formula  space group  case  functional  remark  result  expt.
Y6PdIn2  #189  -  r²SCAN+SOC  -  DOS within ~0.4 eV of E_F 1.287 states/eV per atom  -
TiFe2Rh(110)  #216  slab thickness = 4.2 Å  PBEsol+DMFT  -  max. long-lived d moment (PM state) 2.491 μ_B; max. instantaneous d moment 2.736 μ_B  -
Zr2CrN3  #71  -  OFR2  -  magnetization M 0.42 μ_B/atom  -
Hf4Zr4MoW3Ir4  #215  -  PBEsol  -  DOS within ~0.4 eV of E_F 0.785 states/eV per atom; excess enthalpy over a mechanical mixture of F-43m HfZrMoIr and F-43m HfZrWIr 0.450 meV atom⁻¹  -
MgZn2Te3  #36  neutral magnesium-on-zinc antisite defect (site 1 of 2), 24-atom supercell, elemental reference states  PBEsol  -  defect formation energy -0.79 eV  -
Pt5Ag7  Pm  neutral Pt vacancy (site 1 of 5), 36-atom cell, Ag-rich  r2SCAN  -  defect formation energy 1.37 eV  -
AgAlSTe  #9  -  WC  -  isotropic aggregate V_S 1.898 km/s; θ_D^el 217.7 K  -
Sr3Pt4Ga7  P-1  Zn substituting for Pt (5-fold site), 1 in 8  PBEsol  -  DOS within ~0.4 eV of E_F 0.430 states/eV per atom  -
Zr2GaN  R-3m  -  LDA  -  DOS within ~0.4 eV of E_F 0.388 states/eV per atom  -
argutite (germania)  -  -  PBEsol+U  -  calculated largest spacing between adjacent energy levels near the Fermi level 1.823 eV; calculated energy gap between occupied and unoccupied states 1.823 eV  band gap = 4.68 eV (rutile, 10 K, optical absorption)
ZrCuSn  P63mc  -  PBEsol  -  formation energy per atom -0.45 eV atom⁻¹  -
VCo2NiSi5(11-20)  #156  slab thickness = 7.5 Å  BEEF-vdW  -  work function 4.95 eV  -
strontium metatantalate (SrTa2O6)  #162  (11-20) face, slab thickness = 10.6 Å  HISS  doubtful: it includes the strain energy of another functional's geometry  γ_surf 1.03 J/m2  -
BaPdCuSb2  #129  neutral copper-on-antimony antisite defect (5-fold site), 30-atom supercell  r2SCAN  -  average outward relaxation of the first-neighbor shell around the defect -0.118 angstrom; largest host-atom relaxation distance 0.146 angstrom  -
FeCo4Pd6Cu  Pmm2  -  r2SCAN  doubtful: the k-mesh, or the interpolation on it, may be too coarse  unit-cell parameter a 2.708 angstrom; length of lattice vector b 5.422 angstrom  -
Sr2Ir3AgSn4  #115  neutral silver-on-tin antisite defect (site 1 of 3), 30-atom supercell, elemental reference states  PBEsol  -  defect formation energy 1.54 eV  -
Ti4O5  #87  selenium incorporated on the oxygen sublattice (5-fold site), 1 out of 20  LDA  -  DOS within ~0.4 eV of E_F 0.481 states/eV per atom  -
LaCo2SiP  #107  neutral missing phosphorus atom, 25-atom supercell, elemental reference states  HSE06  doubtful: it includes the strain energy of another functional's geometry  defect formation energy 4.18 eV  -
In3GaP3As  #38  zinc incorporated on the gallium sublattice, 1 out of 4  HSE06  doubtful: it includes the strain energy of another functional's geometry  energy of substitution 1.19 eV  -
RbSb2(110)  #12  slab thickness = 4.0 Å  HSE06  doubtful: it includes the strain energy of another functional's geometry  γ_surf 0.33 J/m2  -
Sc3PdO  #63  neutral missing scandium atom (15-fold site), 30-atom supercell  PBEsol+DMFT  -  max. long-lived d moment (PM state) 0.012 μ_B; max. instantaneous d moment 0.775 μ_B  -
UFeSi  #62  -  PBEsol  -  unit-cell parameter a 7.221 angstrom; length of lattice vector b 3.835 angstrom; c lattice constant 6.393 angstrom  a = 6.996, b = 4.06, c = 6.856 Å (diffraction, on the paper's own axes)
Sc4NiCu2Ga(11-20)  #166  slab thickness = 6.8 Å  r2SCAN  -  mean nearest-neighbour (NN) spacing 2.682 angstrom; distance between the top and bottom atomic planes of the slab 5.046 angstrom; minimum distance between any two atoms 2.517 angstrom  -
Pt4CuGa  #12  -  r²SCAN+SOC  -  volume 14.4 Å3/atom  -